Computed values

Task: estimate the DFT (PBEsol) result for Ru4Mo3 in R-3m.
Answer: formation energy 0.15 eV/atom

Q: What does DFT (PBE) give for SnC in P63mc?
A: The hole mass (harmonic mean over directions) is 0.183 m_e.

Q: What does HSE06@PBE give for PbS in Cmcm?
A: The calculated band gap is 1.54 eV.
When PbS (NaCl type, Fm-3m) is measured, the band gap is 0.42 eV.

Task: estimate the LAK result for Co6ZrSiGe5 in P6mm (remark: doubtful: the average over energy may be far from the value at the Fermi level itself, and can even change the other way).
Answer: density of states within about 0.4 eV of the Fermi level 0.516 states/eV per atom

Task: estimate the GLLB-SC result for ordered Mg0.5Cd0.5Te in P3m1 (at 8 GPa).
Answer: electron effective mass 0.16 m_e

Q: What does DFT (PBE) give for ordered Sn2.5Si0.5Pb2 in R3m?
A: The density of states within about 0.2 eV of the Fermi level is 0.231 states/eV per atom.

Task: estimate the DFT (PBE) result for a sheet of ZrSn2S6 (on the lattice of ZrSn2Se6).
Answer: ionization potential 6.76 eV

Q: What does HSE06@PBE give for ordered Sn0.5Ge0.5Se0.5Te0.5 in Pm?
A: The calculated band gap is 0.63 eV.

Task: estimate the DFT (PBE) result for MnTiHg2O6 in P4/mmm.
Answer: magnetic moment 0.30 μB/atom

Task: estimate the SevenNet-l3i5+D3(BJ) (machine-learned potential) result for MgI2 in R-3m (-2.4% biaxial strain in the (0001) plane).
Answer: volume 32.7 Å³/atom
Experiment gives unstrained MgI2 (P-3m1) a volume of 34.18 Å³/atom (150 K, diffraction).

Task: estimate the DFT (PBE) result for YSc6AlN8 in C2/m (-0.8% uniaxial strain along [001]).
Answer: calculated band gap 0.19 eV

Q: What does DFT (PBE) give for BaSi2 in P6/mmm?
A: The bulk modulus is 48 GPa.
In the lab, BaSi2 (Pnma) shows a bulk modulus of 27.9 GPa.